Crystal & Space group & Case & Method & Remark & Result & experiment \\
\hline
Ce$_{2}$S$_{2}$Te & P$\bar{3}$m1, no. 164 & in the unit cell of Lu$_{2}$S$_{2}$Te & WC & - & max. atomic spin moment m$_{s}$ 0.854 μB & - \\
CuAgC$_{8}$N$_{6}$ & Cm, no. 8 & - & rev-vdW-DF2 & - & volume per atom 14.6 Å³/atom & - \\
MgRh$_{4}$CoGa$_{2}$ & P4/mmm, no. 123 & shear strain of +1.2% between the [001] and [110] directions & DFT-HSE06 & - & computed E$_{g}$ 0.00 eV & - \\
W$_{2}$AgTe$_{4}$ & P3m1, no. 156 & - & vdW-DF3-opt2 & - & density of electronic states g(E) within roughly 0.2 eV on either side of the Fermi level 0.196 states/eV per atom & - \\
Ge$_{6}$SiO$_{8}$ & F$\bar{4}$3m, no. 216 & - & DFT-PBEsol & doubtful & directionally averaged hole effective mass (harmonic mean) 3.876 m₀ & - \\
SrPdGe$_{3}$ & I4mm, no. 107 & - & DFT-PBEsol & - & unit-cell parameter a 4.463 angstrom; unit-cell edge length c 10.15 angstrom; mass density 6.765 g/cc; ⟨d$_{NN}$⟩ 2.650 angstrom & a = 4.468 Å (X-ray powder diffraction) \\
Ti$_{2}$Pt$_{2}$S$_{3}$Se$_{5}$ & Pm, no. 6 & - & rev-vdW-DF2 & - & volume per atom 20.6 Å³/atom & - \\
MgBe$_{3}$S$_{3}$Se & Pmm2, no. 25 & - & PET-OMat-S (machine-learned potential) & without LO-TO splitting & highest Γ-point phonon frequency 609 cm⁻¹ & - \\
TaC2 & P6/mmm & on the lattice of TaB2 & vdW-DF-C09 & - & density of electronic states g(E) within roughly 0.2 eV on either side of the Fermi level 0.469 states/eV per atom; mean Fermi speed 8.068 10⁵ m/s & - \\
Na$_{2}$CdBr$_{4}$ & Cmmm, no. 65 & -0.75% [001] uniaxial strain & DFT-r2SCAN & - & computed minimum vertical band gap 3.770 eV & - \\
Sc4ZrCd5 & P4/mmm & - & DFT-PBEsol & - & elastic modulus C$_{33}$ 97.06 GPa; elastic modulus C$_{44}$ 65.88 GPa; Poisson's ratio (Hill) 0.310; polycrystalline longitudinal sound velocity 4.405 km s⁻¹; S-wave velocity of the polycrystalline material 2.310 km s⁻¹; elastic Debye temperature θ$_{D}$ 278.4 K & - \\
beta-InSe & - & shear strain of +3.38% between the [11$\bar{2}$0] and [1$\bar{1}$00] directions & rev-vdW-DF2 & - & computed minimum vertical band gap 0.221 eV & InSe (P63/mmc): band gap 1.34 eV (as the energy of the lowest free exciton, at 17 K, by optical absorption, on a single crystal) \\
Na$_{2}$MgCdF$_{6}$ & R3, no. 146 & - & SevenNet-0 (machine-learned potential) & - & elastic modulus C$_{44}$ 24.46 GPa; Poisson's ratio (Hill) 0.306; polycrystalline longitudinal sound velocity 4.908 km s⁻¹; S-wave velocity of the polycrystalline material 2.593 km s⁻¹; elastic Debye temperature θ$_{D}$ 360.1 K & - \\
Zn$_{4}$GeTeSe$_{4}$ & I4/m, no. 87 & - & DFT-r2SCAN & - & volume per atom 20.3 Å³/atom & - \\
Gd2MoO2 & I4/mmm & -1% uniaxial strain along [001] & DFT-PBEsol & - & volume per atom 18.9 Å³/atom & - \\
CsRbVF$_{2}$Br$_{4}$ & I$\bar{4}$m2, no. 119 & - & DFT-HSE06 & - & unit-cell parameter a 7.742 angstrom; unit-cell edge length c 9.897 angstrom; mass density 3.510 g/cc; ⟨d$_{NN}$⟩ 2.530 angstrom & - \\